Computed values

Within DFT-LDA, Cs2HgGeSe4 [I-4] is found to have a lowest optical phonon at the zone centre (negative if imaginary) of 22.72 cm⁻¹.
Within r²SCAN+SOC, AuNb<sub>2</sub>Ta<sub>3</sub> [P4/mmm] is found to have a density of states within about 0.2 eV of the Fermi level of 0.908 states/eV per atom.
Within SevenNet-0 (machine-learned potential), SrSi<sub>4</sub>O<sub>9</sub> [P-6c2] is found to have an elastic constant C44 of 59.08 GPa, a highest zone-centre vibration of the computed cell of 1130 cm⁻¹, a Poisson's ratio (Hill average) of 0.281, a longitudinal speed of sound in a polycrystal of 7.989 km/s, a transverse speed of sound in a polycrystal of 4.412 km/s and an elastic Debye temperature of 634.8 K.
Within HSE06 hybrid DFT, TaLi<sub>3</sub>SSe<sub>3</sub> [R3m] (remark: doubtful: it includes the strain energy of another functional's geometry) is found to have a formation energy of -1.20 eV per atom.
Ni<sub>2</sub>PdCu [P2/m] was studied in BLYP+SOC, where its net magnetic moment equals 0.32 μB per atom.
TaIr2Cu [I4/mmm] was studied in HSE06 hybrid DFT, where its theoretical band gap equals 0.00 eV.
Within SevenNet-0 (machine-learned potential), A15 IrV<sub>3</sub> (-1.5% uniaxial strain along [001]) is found to have an energy relative to the unstrained cell of 0.390 meV/atom and a uniaxial stress, positive in tension of -0.652 GPa.
PbCa<sub>3</sub>Sr<sub>3</sub>S<sub>8</sub> [R-3m] was studied in SevenNet-0 (machine-learned potential), where its lowest optical phonon at the zone centre (negative if imaginary) equals 57.92 cm⁻¹.
HgZn4Se3Te2 [R3m] was studied in Stillinger-Weber (force field) (remark: without LO-TO splitting), where its highest zone-center phonon frequency equals 322 cm⁻¹.
In the lab, CuPS3 (P42/mnm) shows a band gap of 2.2 eV (298 K, UV-vis diffuse reflectance). CuPS<sub>3</sub> [P4<sub>2</sub>/mnm] was studied in r²SCAN+D4, where its theoretical band gap equals 1.38 eV.
Al<sub>5</sub>Zn<sub>3</sub>Sr<sub>2</sub> [P-4m2] was studied in DFT (PBEsol), where its lowest optical phonon at the zone centre (negative if imaginary) equals 70.76 cm⁻¹, its resistivity from phonons at 300 K (in the basal plane) equals 14.96 μΩ cm, its resistivity from phonons at 300 K (along c) equals 26.51 μΩ cm, its electron-phonon coupling constant λ equals 0.387 and its electrons' mean free path at 300 K equals 9.112 nm.
Within MACE-MPA-0 (machine-learned potential), ordered Cd<sub>0.2</sub>Mg<sub>0.8</sub>O [I-4m2] is found to have a lowest optical phonon at the zone centre (negative if imaginary) of 76.44 cm⁻¹.
Within DFT-LDA, NiPt<sub>2</sub>Ru<sub>3</sub> [P4/mmm] (+1.5% biaxial strain in the (100) plane) is found to have a volume of 13.4 Å³ per atom.
In the lab, NaCl (Fm-3m) shows a volume of 22.43 Å³/atom (diffraction). sodium chloride was studied in DFT (PBEsol), where its volume equals 22.1 Å³ per atom.
Within r2SCAN meta-GGA, In<sub>2</sub>B<sub>2</sub>N<sub>3</sub>As [Pmm2] is found to have a volume of 13.6 Å³ per atom.
Within DFT (PBEsol), Al<sub>2</sub>GaCuCa [I4mm] is found to have an elastic constant C33 of 121.2 GPa, an elastic constant C44 of 48.20 GPa, a Drude plasma energy (mean over directions) of 5.844 eV, a Drude plasma energy (in the basal plane) of 5.721 eV, a Drude plasma energy (along c) of 6.083 eV and a resistivity times mean free path, ρλ (mean over directions) of 12.36 10⁻¹⁶ Ω m².
Within PET-OMat-S (machine-learned potential), CoNiAgIr [Pmm2] is found to have a formation energy of 0.30 eV per atom.
BSi<sub>2</sub>As [I-42d] (at 3 GPa) was studied in PET-OMAD-S (machine-learned potential), where its volume equals 15.7 Å³ per atom.
Experimentally, GeO2 (P42/mnm) has an electronic permittivity of 4.4 (along c). Experimentally, GeO2 (amorphous) has a refractive index of 1.6. Within r²SCAN+D3(BJ), germanium dioxide [Cc] is found to have a mean electronic relative permittivity of 2.612 and a long-wavelength refractive index (mean over directions) of 1.616.
Within WC, ZnMg<sub>2</sub>O<sub>3</sub> [Immm] is found to have a volume of 10.6 Å³ per atom.
Within vdW-DF2, ordered VSe<sub>0.25</sub>S<sub>1.75</sub> [R3m] is found to have a volume of 20.7 Å³ per atom.
Within DFT (PBEsol), TiSi2-type titanium digermanide (+2% biaxial strain in the (100) plane) is found to have a density of states within about 0.2 eV of the Fermi level of 0.392 states/eV per atom, an energy relative to the unstrained cell of 11.37 meV/atom and a mean in-plane stress, positive in tension of 5.461 GPa.
Sn<sub>7</sub>S<sub>2</sub>Se<sub>2</sub>Te<sub>3</sub> [C2/m] was studied in PET-OMAD-S (machine-learned potential), where its volume equals 27.5 Å³ per atom.
In experiments on unstrained CeO2 (cubic, Fm-3m), the refractive index is 2.2 (at 5000 nm). Within HSE06+BSE, ceria (CeO<sub>2</sub>) [Fm-3m] (+1.5% uniaxial strain along [001], other dimensions held) (remark: doubtful) is found to have a binding energy of the lowest direct exciton of 0.439 eV, an energy of the lowest bright exciton of 3.149 eV and a refractive index at 589 nm with excitons of 2.770.